Calculated properties

Formula & Symmetry & Method & Shear modulus [GPa] & Young's modulus [GPa] & observed \\
\hline
CaCu3Ti4O12 & Im-3 & GGA-PBEsol & 113 & 291 & Young's modulus = 256 GPa (powder, instrumented indentation) \\
cubic spinel cobalt ferrite & - & r2SCAN+U & 71 & 190 & - \\
ordered HfSe$_{1.5}$S$_{1.5}$ & Pm & r2SCAN+D4 & 21 & 53 & - \\
Mo$_{3}$N$_{2}$ & R-3m & r²SCAN & 154 & 401 & - \\
LaIrO$_{3}$ & Pnma & r²SCAN & 55 & 150 & - \\
BiScO$_{4}$ & P2/c & GGA-PBEsol & 63 & 165 & - \\
Ca3Si2O6(OH)2·2H2O & Cc & r2SCAN+rVV10 & 38 & 98 & - \\
MoGe & P2$_{1}$3 & r2SCAN+rVV10 & 118 & 297 & - \\